[BLYP] NaCeP₂Se₆ (P2₁/c): computed least direct gap = 0.36 eV
[hybrid DFT (HSE06)] NaLiHSiB3O8 (P21/c): computed least direct gap = 7.12 eV
[LC-ωPBE] AgTe (Pnma), geometry: r2SCAN-rVV10: computed least direct gap = 4.81 eV; vs experimental value: band gap = 0.73 eV (orthorhombic)
[QSGW with the vertex] AlSb (F-43m), on the r2SCAN+rVV10 structure: computed least direct gap = 2.53 eV; vs experimental value: smallest direct gap = 2.22 eV
[HSE06 with spin-orbit coupling] Li2WO3(TeO3) (P21/c), on the r2SCAN structure: computed least direct gap = 4.83 eV
[HSE06+D3] lorandite (TlAsS₂): computed least direct gap = 2.34 eV; vs experimental value: band gap = 1.8 eV (lorandite)
[DFT (r2SCAN)] Tl₄Nb₂S₁₁ (P-1): computed least direct gap = 1.44 eV
[HSEsol] Rb2Cu2TiS4 (P42/mcm): computed least direct gap = 3.01 eV
[DFT (PBE)] stephanite (Ag₅SbS₄): computed least direct gap = 0.54 eV; vs experimental value: band gap = 1.62 eV (stephanite, powder, diffuse reflectance spectroscopy)
[r2SCAN0] K₂ReH₉ (P-62m), using the r²SCAN-relaxed structure: computed least direct gap = 7.48 eV
[hybrid DFT (HSE06)] delafossite CuAlO2 (R-3m): computed least direct gap = 3.99 eV
[an optimally tuned hybrid] CaSiN₂ (Pbca), using the r²SCAN-relaxed structure: computed least direct gap = 5.34 eV; vs experimental value: optical gap = 4.16 eV (orthorhombic, powder, diffuse reflection spectrum)
[r2SCAN0] ZrSeS (P3m1): computed least direct gap = 2.96 eV
[HSEsol] HgF (I4/mmm): computed least direct gap = 3.84 eV
[G0W0 from PBE] defect chalcopyrite ZnGa₂S₄ (I-4), using the r²SCAN-relaxed structure: computed least direct gap = 3.70 eV
[DFT (r2SCAN)] tetragonal Zn₃P₂: computed least direct gap = 0.67 eV; vs experimental value: band gap = 1.5 eV (300 K, direct)
[LAK] CsSbSe₂ (P2₁/c), geometry: r2SCAN-rVV10: computed least direct gap = 1.96 eV
[PBE0] half-Heusler LiZnN: computed least direct gap = 2.55 eV; vs experimental value: band gap = 1.98 eV (photoacoustic spectroscopy)
[DD-RSH-CAM with spin-orbit coupling] Ba₃GeS₅ (Pnma), geometry: r2SCAN-rVV10: computed least direct gap = 3.98 eV; vs experimental value: band gap = 3.0 eV (orthorhombic, single crystal)
[HSE06+D3] AgBiP₂S₆ (P-1): computed least direct gap = 2.17 eV; vs experimental value: band gap = 1.7 eV (powder, 295 K, diffuse reflectance)
[r2SCANh] cochromite (CoCr₂O₄): computed least direct gap = 3.16 eV; vs experimental value: band gap = 2.5 eV (single crystal, 10 K, optical conductivity onset from reflectivity)
[G0W0 from PBE] Pb₂O₃ (P2₁/c), using the r²SCAN-relaxed structure: computed least direct gap = 2.10 eV
[r2SCAN+D3] BaNd₂ZnO₅ (I4/mcm) (remark: 4f levels left out): computed least direct gap = 3.73 eV
[rVV10] NdVO₄ (I4₁/amd) (remark: 4f levels left out): computed least direct gap = 2.82 eV; vs experimental value: optical gap = 3.72 eV (zircon, single crystal, 298 K, direct, from Urbach-edge fit, optical absorption)